Simulation summary

MoTiCrAuO6 (space group Pmmm) by r2SCAN+U → magnetic moment 0.0 μB/atom
Mg3NiAlMo6N12 (space group P312) by r2SCAN (remark: the magnetic order is undecided) → magnetic moment 0.1 μB/atom
MnCrN2 (space group P4/mmm) by r2SCAN → magnetic moment 0.0 μB/atom
Th5CdSe4 (space group R-3m) by r2SCAN+rVV10 → magnetic moment 0.0 μB/atom
α-Na2PtO3 (space group C2/c) by r2SCAN → magnetic moment 0.0 μB/atom
CoFe (space group R-3m) by r2SCAN → magnetic moment 2.4 μB/atom [experiment: CoFe (CsCl type (B2), Pm-3m): saturation moment per atom = 2.35 μB (atomically ordered)]
In2MgAs2 (space group R-3m) by r2SCAN+rVV10 → magnetic moment 0.0 μB/atom
Sc2RuCd (space group Pm-3m) by r2SCAN+rVV10 → magnetic moment 0.0 μB/atom
AlPO4 (space group P2) by r2SCAN → magnetic moment 0.0 μB/atom
Ca3SiO (space group Pnma) by r2SCAN → magnetic moment 0.0 μB/atom
IrMn2 (space group I4/mmm) by r2SCAN → magnetic moment 0.0 μB/atom
WIrSe5 (space group P21/m) by r2SCAN+rVV10 → magnetic moment 0.0 μB/atom
Zn3Mn4Hf2C3 (space group C2/m) by r2SCAN → magnetic moment 0.0 μB/atom
AlGaS3 (space group Cc) by r2SCAN → magnetic moment 0.0 μB/atom
TiPd2TlO5 (space group P-3m1) by r2SCAN → magnetic moment 0.0 μB/atom
CuTaLaSi (space group P-1) by r2SCAN → magnetic moment 0.0 μB/atom
ZnMn3Nb3Si2 (space group Pnma) by r2SCAN (remark: the magnetic order is undecided) → magnetic moment 0.0 μB/atom
LaCr3Sn (space group P21/m) by r2SCAN → magnetic moment 0.0 μB/atom
Cu3YO3 (space group P2/c) by r2SCAN → magnetic moment 0.0 μB/atom
V2AlB2O8 (space group P21/c) by HSE06 (remark: the magnetic order is undecided) → magnetic moment 0.2 μB/atom
GeIrO4 (space group P21/c) by r2SCAN → magnetic moment 0.0 μB/atom
NiGaO3 (space group Imma) by r2SCAN+U → magnetic moment 0.2 μB/atom
Ca4O3 (space group Pmmm) by r2SCAN → magnetic moment 0.0 μB/atom
Pt4Ge (space group P4/mbm) by r2SCAN → magnetic moment 0.0 μB/atom
Ti2BaO4 (space group Immm) by r2SCAN+U → magnetic moment 0.0 μB/atom
MnFeSn (space group Cmcm) by r2SCAN → magnetic moment 0.0 μB/atom
Ca3TiOS4 (space group P-1) by r2SCAN → magnetic moment 0.0 μB/atom
Ba8Se5S2 (space group I4/mmm) by SCAN → magnetic moment 0.0 μB/atom
CrNiSi (space group Pnma) by PBEsol → magnetic moment 0.0 μB/atom
FeBr2 (space group Pnnm) by HSE06+D3 → magnetic moment 0.0 μB/atom [experiment: FeBr2 (P-3m1): saturation moment per atom = 1.416 μB (in a saturating field, 4.2 K, magnetization above the metamagnetic transition at 3.15 T)]
CsAgF6 (space group R-3) by r2SCAN → magnetic moment 0.0 μB/atom
Co8Ti (space group I4/mmm) by r2SCAN → magnetic moment 1.4 μB/atom